Computed values

When HfZrSi2Se2 (Imma) is calculated with LDA (remark: doubtful: it includes the strain energy of another functional's geometry), the E_f is -1.15 eV per atom.
We ran LDA on neutral aluminum on the niobium site in NbCo₂Al (P4/mmm) (32-atom cell, μ_i = μ_i(pure element)) (remark: doubtful: it includes the strain energy of another functional's geometry) and found that its E_f is -0.16 eV.
We ran HSE06@PBE on the (001) surface of rock-salt NaBr (Fm-3m) (9.1 Å film) and found that its calculated lowest direct band-gap energy E_dir is 5.307 eV. As measured, bulk NaBr (NaCl structure, Fm-3m) has a band gap of 7.5 eV (approximate value).
We ran GGA-PBEsol on a neutral oxygen vacancy (5-fold site) in HgBa₂CuO₄ (P4/mmm) (32-atom cell, μ_i = μ_i(pure element)) and found that its E_f is 2.24 eV.
When a neutral Sc vacancy in Sc3TiN4 (Pm-3m) (32-atom cell, from the pure elements) is calculated with PET-OMat-S (machine-learned potential), the E_f is 5.89 eV.
We ran MS2 on Br substituting for Se (site 2 of 4) in Nb2WMoSe8 (Pmm2) (1 in 16) (remark: doubtful: it includes the strain energy of another functional's geometry) and found that its substitutional energy is -0.56 eV.
We ran WC on the (001) face of aluminum phosphate (AlPO₄) (P2₁) (4.5-Å-thick slab) and found that its E_vac − E_CBM is 2.74 eV.
We ran GGA-PBE on Si₄SnGe₃ (Pm) and found that its crystal density is 3.986 g/cm³, its average distance from each atom to its closest neighbor is 2.426 Å, its lattice parameter a is 7.008 Å, its unit-cell edge length b is 4.038 Å, its lattice parameter c is 7.018 Å and its β (conventional cell) is 109.7 degrees.
When the (100) surface of HfWO4 (Cmmm) (6.8 Å film) is calculated with GGA-PBEsol, the surface energy per unit area is 0.84 J/m2.
We ran GGA-PBE on In₃As₂Sb (P3m1) (remark: doubtful: it includes the strain energy of another functional's geometry) and found that its E_f is -0.18 eV per atom.
We ran GGA-PBE on the (110) face of magnesium oxide (MgO) (F-43m) (9.8-Å-thick slab) and found that its calculated band gap E_g is 2.83 eV. As measured, bulk MgO (Fm-3m) has a band gap of 7.8 eV.
When a neutral O interstitial in ScNbC2 (R-3m) (28-atom cell) is calculated with GGA-PBEsol, the density of states N(E) averaged over approximately E_F ± 0.4 eV is 0.205 states/eV per atom.
When hafnium germanate (HfGeO₄) (Cmmm) is calculated with SCAN, the electron effective mass is 0.33 m_0.
When the alpha-tin(001) surface (Fd-3m) (H-terminated 10.0 Å slab) is calculated with PBEsol+D3(BJ), the E_vac − E_CBM is 4.47 eV.
We ran GGA-PBE on the hexagonal PtSn(10-10) surface (14.3-Å-thick slab) and found that its density of states N(E) averaged over approximately E_F ± 0.2 eV is 0.435 states/eV per atom.
We ran r2SCAN+D3(BJ) on a 2D slab of CaBiS₂F (P4/nmm) (1L) and found that its calculated band gap E_g is 0.96 eV.
We ran GFN1-xTB (tight binding) on an antimony-on-germanium substitution (site 1 of 12) in Ge₃C (Cm) (substituted fraction x = 1/36) and found that its density of states N(E) averaged over approximately E_F ± 0.4 eV is 0.100 states/eV per atom.
We ran LDA on the Mg₃SSe₂(10-10) surface (P-3m1) (9.8-Å-thick slab) and found that its E_vac − E_CBM is 4.05 eV.
We ran r²SCAN on zinc-blende cadmium selenide (F-43m) and found that its E_f is -0.76 eV per atom. In experiments on CdSe (P63mc), the formation enthalpy is -140 kJ/mol (298 K, thermochemical tables).
We ran HSE06+D3(BJ)-ATM on the CdHgSTe(11-20) surface (R3m) (4.5-Å-thick slab) and found that its calculated lowest direct band-gap energy E_dir is 2.312 eV.
We ran GGA-PBEsol on an aluminum-on-tin substitution in Cs₄Au₇Sn₂ (R-3m) (substituted fraction x = 1/4) and found that its substitutional energy is 0.11 eV.
We ran PBE0@PBE on the (11-20) surface of CdZnSSe (R3m) (8.1 Å film) and found that its calculated lowest direct band-gap energy E_dir is 3.471 eV. In the lab, Cd0.5Zn0.5S0.5Se0.5 (wurtzite, P63mc) shows a band gap of 2.45 eV (film, 300 K, optical transmission).
When a tin-on-gallium substitution in CaGa (Cmcm) (25% Sn-doped) is calculated with GGA-PBE, the density of states N(E) averaged over approximately E_F ± 0.4 eV is 0.549 states/eV per atom.
When the LaCuSbO(100) surface (P4/nmm) (4.1-Å-thick slab) is calculated with r²SCAN (remark: doubtful: it includes the strain energy of another functional's geometry), the surface energy per unit area is 0.71 J/m2.
When a neutral carbon vacancy (next to 3 Si and 1 Ta) in TaSiC₂ (R3m) (28-atom cell, μ_i = μ_i(pure element)) is calculated with SevenNet-l3i5 (machine-learned potential), the E_f is 1.83 eV.
We ran PBE+D3(BJ) on a neutral germanium self-interstitial in Ge₄N₄OS (Cm) (30-atom cell, μ_i = μ_i(pure element)) (remark: doubtful: it includes the strain energy of another functional's geometry) and found that its E_f is 2.80 eV.
When a neutral arsenic vacancy in In₂PAs (P-4m2) (supercell of 32 atoms) is calculated with GGA-PBE, the calculated ε(lowest unoccupied) − ε(highest occupied) is 0.000 eV.
We ran GGA-PBEsol on the Y₃AlO₆(010) surface (Cm) (6.9-Å-thick slab) and found that its surface energy per unit area is 0.81 J/m2.
When Be₃La₂As₃P (Amm2) is calculated with GGA-PBEsol (remark: doubtful: it includes the strain energy of another functional's geometry), the excess enthalpy over a mechanical mixture of P-6m2 Be₃La₂P₄ and P-6m2 Be₃La₂As₄ is -2.861 meV atom⁻¹.
We ran PBE+D3(BJ) on a 2D slab of titanium disulfide (TiS₂) (P-3m1) (1L) and found that its cleavage energy E_cl is 0.53 J/m2.
When a lead-on-gallium substitution in GaAlSbBi (P3m1) (ε_biaxial = +0.75%, strain plane (0001) in the ordered-cell basis, doping level 1/9) is calculated with GGA-PBE, the lattice parameter a is 4.494 Å, the lattice parameter c is 7.386 Å, the average distance from the dopant site to its 4 nearest neighbors is 2.998 Å and the per-atom volume change ΔV/V_0 is 0.673 %.
When the La₃LuO₆(010) surface (Cm) (7.7-Å-thick slab) is calculated with r2SCAN+D3(BJ) (remark: doubtful: it includes the strain energy of another functional's geometry), the surface energy per unit area is 1.22 J/m2.